LaSiAs3 (Pbca): theory against experiment

Volume. Calculations give 23.81 Å³/atom with r2SCAN meta-GGA. Experiment gives 23.89 Å³/atom (diffraction).